DFT results

## monoclinic In2Cu2Se3S (C2)
r2SCAN results
volume: 23.6 Å³ per atom

## stephanite (Ag5SbS4)
r²SCANh results
volume: 21.3 Å³ per atom
experiment: volume = 20.80 Å³/atom (diffraction)

## tetragonal AlInMgTe4 (I-4)
r²SCAN+rVV10 results
volume: 33.5 Å³ per atom

## trigonal TaHf2C3 (P-3m1)
r2SCAN results
volume: 12.0 Å³ per atom

## orthorhombic Fe5Mn24 (Fmm2)
r2SCAN results
volume: 13.7 Å³ per atom

## monoclinic MoCaO4 (C2/m)
HSE06 results
volume: 16.9 Å³ per atom
experiment: MoCaO4 (I41/a): volume = 12.98 Å³/atom (diffraction)

## cubic Al12Sr8O24TeSe (P-43m)
HSE06 results
volume: 17.8 Å³ per atom

## cubic RuHf3Ca24O32 (Pm-3m)
PBE0 results
volume: 14.3 Å³ per atom

## W2AlB2 (Cmmm)
r2SCAN results
volume: 11.1 Å³ per atom

## tetragonal SnZn2S4 (I-4)
r2SCAN results
volume: 22.4 Å³ per atom

## cubic Sn15LiTe16 (Im-3m), spin-unpolarized
r²SCAN+rVV10 results
volume: 31.1 Å³ per atom

## trigonal TaZn2N3 (P31m)
HSE06 results
volume: 12.9 Å³ per atom

## huntite-type YGa3B4O12
r2SCAN results
volume: 9.6 Å³ per atom

## ThTa2O7 (Cmcm)
r2SCAN results
volume: 12.1 Å³ per atom

## cubic Ga7Pd3 (Im-3m)
r2SCAN results
volume: 16.9 Å³ per atom

## rhombohedral CaZrB2O6 (R-3)
PBE0 results
volume: 11.4 Å³ per atom

## tetragonal SnLaO (P4/nmm)
r2SCAN results
volume: 24.4 Å³ per atom

## orthorhombic CuIrGd (Pnma)
r2SCAN results
volume: 18.3 Å³ per atom

## monoclinic Ag3SrAs2 (C2/m)
r²SCAN+rVV10 results
volume: 21.1 Å³ per atom

## Mg3TiNi2 (Fd-3m)
r2SCAN results
volume: 16.0 Å³ per atom

## Zn7AlSn8As16 (I-4)
HSEsol results
volume: 25.0 Å³ per atom

## triclinic RhPb8Ge7F48 (P-1)
PBE0 results
volume: 17.4 Å³ per atom

## cubic Cu3Ni (Pm-3m)
BEEF-vdW results
volume: 12.0 Å³ per atom

## orthorhombic AlCdAgTe3 (C2221)
r2SCAN results
volume: 32.1 Å³ per atom